monoclinic InPd2SnBi in C2/m by MACE-MPA-0 (machine-learned potential) → lowest optical phonon at the zone centre (negative if imaginary) 38.44 cm⁻¹
tetragonal RhAgIr6 in P4/mmm by PET-OMat-S (machine-learned potential) → energy of formation 0.2 eV per atom
cubic MgTaCo2 in Fm-3m by PET-OMat-S (machine-learned potential) → bulk modulus 165 GPa
vacancy-ordered double perovskite Cs2TeBr6 in Fm-3m by GGA-PBEsol → hole mass (harmonic mean over directions) 1.509 m_e
InNbO4 in P2/c, +0.5% uniaxial strain along [010] by r²SCAN → volume 12 Å³ per atom [experiment: unstrained InNbO4 (P2/c): volume 11.96 Å³/atom (diffraction)]
Mn2CoS2O4 in Cm, +0.8% uniaxial strain along [010] by DFT-LDA (remark: doubtful) → spin polarisation near the Fermi level 69.74 %
orthorhombic Sn2BiSbTe5 in Cmc2_1 by HSE → computed band gap 0.2 eV
hexagonal zinc sulfide in P6_3/mmc by AM05 → computed band gap 1.8 eV [experiment: ZnS (β, F-43m): band gap 3.6 eV (0 K)]
orthorhombic BeCd3Se2Te2 in Pmm2, in the unit cell of BeZn3Se2Te2 by WC → computed band gap 1.1 eV
monoclinic CCl3F3Ge in C2/m, uniaxially strained by +3% along [100] by HSE06+D3 → longest distance from F to its first shell of neighbours 1.345 Å
6R-tantalum diselenide, (0001) in-plane biaxial strain of -1% by r2SCAN+D3(BJ) → volume 22 Å³ per atom [experiment: unstrained TaSe2 (P63/mmc): volume 21.58 Å³/atom (diffraction)]
Ru2BC3 in Fmm2 by PBEsol+SOC → density of states within about 0.4 eV of the Fermi level 0.554 states/eV per atom